| Crystal | Space group | System | lab value | Method | Remark | Result |
|---|---|---|---|---|---|---|
| TiSiN2O | Cc | - | - | SevenNet-0+D3(BJ) (machine-learned potential) | - | bulk modulus B0 86 GPa |
| 3R-MoSe2 | R3m | - | MoSe2 (P63/mmc): hole mass 0.6 m_e (monolayer, 80 K, micro-ARPES) | DFT (LDA) | - | hole effective mass (harmonic mean over directions) 0.913 m_e |
| cubic Sr₂ZrHfO₆ | No. 225 | - | - | DFT-r2SCAN | doubtful | mean distance to the closest neighbouring atom 2.228 Å; mean bond length between the Hf site and its 6 nearest neighbours 2.053 Å |
| hexagonal GaN | No. 194 | - | GaN (2H, P63mc): band gap 3.44 eV (direct) | GW (G0W0 from PBE) | - | theoretical bandgap 2.3 eV |
| orthorhombic WSe₃ | No. 61 | - | - | r2SCAN+rVV10 | doubtful: it relaxed to a cell whose proportions differ from the given one's by over 8% | atomic volume 29 Å³/atom |
| monoclinic ZnC₂Se₂ | No. 7 | - | - | PET-OMAD-S (machine-learned potential) | - | modulus of rigidity (Hill average) 40.01 GPa; aggregate Young's modulus Y (VRH) 100.4 GPa |
| tetragonal BaCaW₂O₈ | No. 82 | -0.5% biaxial strain parallel to (001) | - | DFT (LDA) | - | theoretical bandgap 4.0 eV |
| GeBi₂Te₄ | - | two-dimensional structure | - | HSE06@PBE | doubtful | VBM depth below vacuum 4.9 eV |
| Ga2SeS | P63mc | - | - | GW (G0W0 from PBEsol) | - | theoretical direct gap Eg,dir 2.122 eV |
| beta-LiPb | - | - | - | CHGNet 0.3.0 (machine-learned potential) | - | longitudinal sound velocity vl (polycrystalline) 2.175 km/s; aggregate shear-wave velocity VS 0.729 km/s; ΘD (elastic) 87.42 K |
| trigonal TaSbI | No. 156 | - | - | optB88-vdW | - | theoretical bandgap 0.0 eV |
| hexagonal TaNbCo₄ | No. 187 | - | - | DFT-PBEsol | doubtful | net spin moment 0.3 Bohr magnetons per atom |
| orthorhombic HfTaTi₆Si₈ | No. 25 | - | - | TPSS | doubtful: it includes the strain energy of another functional's geometry | E_form -0.5 eV atom⁻¹ |
| Cu2CdSnO4 | P4mm | - | - | DFT-PBE | doubtful | net spin moment 0.0 Bohr magnetons per atom |
| hexagonal ScWC₂ | No. 194 | - | - | PET-OMat-S (machine-learned potential) | - | modulus of rigidity (Hill average) 156.6 GPa; aggregate Young's modulus Y (VRH) 383.6 GPa; elastic stiffness constant C11 479.0 GPa; elastic stiffness constant C12 98.51 GPa; elastic stiffness constant C13 135.8 GPa; elastic stiffness constant C33 392.3 GPa |
| trigonal Co₂RuSi₆ | No. 164 | - | - | MS2 | doubtful: it includes the strain energy of another functional's geometry | E_form -0.2 eV atom⁻¹ |
| tetragonal SiGeO₄ | No. 113 | - | - | DFT-PBE | - | theoretical direct gap Eg,dir 2.876 eV |
| cubic SrSnO3 | Pm-3m | - | SrSnO3 (Pnma): optical gap 3.88 eV (298 K, direct allowed, undoped sample, UV-visible absorption) | DFT-r2SCAN | - | theoretical bandgap 2.1 eV |
| Ta3Nb5N8 | P3m1 | -2.4% biaxial strain in the (0001) plane, other dimensions held | - | DFT-PBEsol | - | theoretical bandgap 0.0 eV |
| NbW2Si6 | Fmmm | +2% uniaxial strain along [001] | - | DFT-r2SCAN | - | electronic density of states near the Fermi level (within about 0.2 eV) 0.254 states/eV per atom |
| tetragonal NdOI | No. 129 | pressurized to 2 GPa | - | PBE+D3(BJ) | - | ΔV/V0 -5.968 % |
| rhombohedral KCrSe₂ | No. 166 | - | saturation moment per atom 0.6825 μB (in a saturating field, 2 K, vibrating-sample magnetometry) | DFT-r2SCAN | - | net spin moment 0.8 Bohr magnetons per atom |
| hexagonal Rb₆AuCuO₂ | No. 187 | - | - | MACE-MPA-0 (machine-learned potential) | - | elastic stiffness constant C44 2.82 GPa; νH 0.290; longitudinal sound velocity vl (polycrystalline) 2.146 km/s; aggregate shear-wave velocity VS 1.167 km/s; ΘD (elastic) 117.2 K |
| trigonal MgZn₃O₄ | No. 156 | +1.2% biaxial strain parallel to (0001) | - | rigid-ion Morse (force field) | - | atomic volume 12 Å³/atom |